Calculations on Mg₄GaSn₅ (P4/mmm) with PET-OMAD-S (machine-learned potential) yield an atomic volume of 22.9 Å³ per atom.
Calculations on LaYNi₄Ga₂ (P6̄m2) (under biaxial strain of +3.6% in the (0001) plane) with HSE06 yield an atomic volume of 17.9 Å³ per atom.
Calculations on NiPtBi₃ (P2₁/m) (at 6 GPa) with HSE06 yield an atomic volume of 21.5 Å³ per atom.
With r2SCAN, we obtain for PbInAlF6 (P312) an atomic volume of 17.6 Å³ per atom.
With PET-OMat-S (machine-learned potential), we obtain for Fe₄ZnGa₃ (R3̄m) an atomic volume of 12.0 Å³ per atom.
With GFN1-xTB (tight binding), we obtain for WMoS4 (P-6m2) (P-6m2 order with 0% unlike pairs) (remark: doubtful: it relaxed to a cell whose proportions differ from the given one's by over 8%) an atomic volume of 17.3 Å³ per atom.
Calculations on Pd8Se7S (P1) (at 4.5 GPa) with PBEsol yield an atomic volume of 18.5 Å³ per atom.
Calculations on NaLiGeTeO₆ (R3) (under biaxial strain of +2% in the (0001) plane) with r2SCAN yield an atomic volume of 11.7 Å³ per atom.
Calculations on ordered Y₂PTe₀.₂₅Se₀.₇₅ (Imm2) (at 2 GPa) with PET-OMat-S (machine-learned potential) yield an atomic volume of 23.7 Å³ per atom.
With HSE06, we obtain for Y₃ScO₆ (R3) (-1.6% [0001] uniaxial strain) an atomic volume of 13.6 Å³ per atom.
With HSE06, we obtain for Y3Sc3AsS5 (Cm) an atomic volume of 19.7 Å³ per atom.
With SevenNet-0+D3(BJ) (machine-learned potential), we obtain for LaSc₃O₆ (Imm2) (under biaxial strain of -1% in the (010) plane) an atomic volume of 12.4 Å³ per atom.
With PBEsol, we obtain for CdMnAu2 (Fm-3m) an atomic volume of 17.0 Å³ per atom.
Experiment gives C10H6N4O4 (Fmmm) at ambient pressure a volume of 9.86 Å³/atom (293 K, diffraction). Calculations on C10H6N4O4 (Fmmm) (at 0.5 GPa) with r²SCAN+D3(BJ)-ATM yield an atomic volume of 9.3 Å³ per atom.
Calculations on ilmenite zinc tin trioxide (at 10 GPa) with SevenNet-0 (machine-learned potential) yield an atomic volume of 11.2 Å³ per atom.
With MACE-MPA-0 (machine-learned potential), we obtain for Y₂Ni₂Sn (Immm) an atomic volume of 20.1 Å³ per atom.